Computed values

compound	symmetry	system	method	result	experiment
ZrTaTi2Ge2Si6	C2, no. 5	-	PET-OMat-S (machine-learned potential)	lowest optical phonon at the zone centre (negative if imaginary) 128.5 cm⁻¹	-
Ge3Si3N8	Cc	+1% biaxial strain in the (001) plane	HSE06@PBE	theoretical smallest direct gap 4.621 eV	-
half-Heusler LuPtSb	F-43m, no. 216	-	DFT (PBE)	density 11.66 g/cm³; mean distance to the nearest neighbour 2.834 Å; lattice constant a 6.544 Å; mean distance from the Lu site to its 4 nearest neighbours 2.834 Å	a = 6.457 Å (half-Heusler C1b)
GeSi3O8	Immm	-	optB88-vdW	hole mass (harmonic mean over directions) 1.328 m_e	-
tantalum monocarbide	Fm-3m, no. 225	at the lattice parameters of VC	DFT (PBE)	bulk modulus 759 GPa	unstrained TaC (rock salt, Fm-3m): bulk modulus = 283 GPa (single crystal, from measured single-crystal elastic constants)
yttrium monoaluminate	Imma, no. 74	(001)-plane biaxial strain: +1%	DFT (PBE)	electron effective mass 0.80 m_e	-
Li2BiPO6	P4/m, no. 83	external pressure of 6 GPa	optB88-vdW	volume 11 Å³/atom	-
SmVO3	Pm-3m	-	PET-OMat-S (machine-learned potential)	volume 12 Å³/atom	volume = 11.77 Å³/atom (diffraction)